Calculated properties

| crystal | space group | system | functional | result | observed |
|---|---|---|---|---|---|
| ScZr2Ti2N4 | C2/m | - | DFT (r2SCAN) | volume per atom 12.1 A^3/atom | - |
| (2 1 0)-oriented TiPdSi surface | Pnma | - | DFT (r2SCAN) | specific surface energy 1.85 J/m2 | - |
| Ba2CBi | P1 | - | r2SCAN+rVV10 | ρ_calc 5.99 g/cm^3; cohesive energy per atom 4.45 eV per atom | - |
| SrZrTeO6 | P312 | - | DFT (r2SCAN) | volume per atom 14.9 A^3/atom | - |
| KAu3Pb6 | P21/m | - | DFT (r2SCAN) | formation energy from the elements -0.17 eV per atom | - |
| (01-12)-oriented CaLaBiHfO6 surface | R3 | - | DFT (r2SCAN) | specific surface energy 0.81 J/m2 | - |
| CsLi11Nb12O24 | P-3 | - | DFT (r2SCAN) | magnetization M 0.00 μB/atom | - |
| Cs2Rb2Ge4Nb2O15 | C2 | - | hybrid DFT (HSE06) | theoretical smallest direct band-gap energy Eg,dir 4.61 eV | - |
| (0 0 1)-oriented Mg3Rh2Pd2Pb surface | P4/mmm | - | DFT (r2SCAN) | workfunction 4.08 eV | - |
| Ni2Al4Se | R-3m | - | DFT (r2SCAN) | modulus of rigidity 31 GPa; Young's modulus E 78 GPa | - |
| BAs (boron monoarsenide) | P63mc | - | r2SCAN+rVV10 | modulus of rigidity 139 GPa; Young's modulus E 315 GPa | BAs (cubic, F-43m): Young's modulus 388 GPa (single crystal); BAs (zinc blende, F-43m): shear modulus 128 GPa (single crystal, from measured elastic constants) |
| Sr4La2Bi2Mg3NiTa4O24 | P-1 | - | DFT (r2SCAN) | modulus of rigidity 77 GPa; Young's modulus E 197 GPa | - |
| Na2Ca9Sn3O4 | Cmmm | - | r2SCAN+rVV10 | bulk modulus B0 58 GPa | - |
| calcite-type InBO3 | R-3c | - | DFT (r2SCAN) | formation energy from the elements -2.29 eV per atom | - |
| LiAgGa2O4 | P-3m1 | Ga-site Mg | the study of a defect (r2SCAN, against HSE06's band edges) | defect formation energy for a midgap Fermi level, minimized over the allowed atomic chemical potentials 0.17 eV | - |
| BaTi3O7 | P21/m | - | DFT (r2SCAN) | ρ_calc 4.69 g/cm^3; energy relative to competing phases 32 meV/atom; cohesive energy per atom 6.63 eV per atom | BaTi3O7 (phase not stated): density 4.7 g/cm³ (pycnometric) |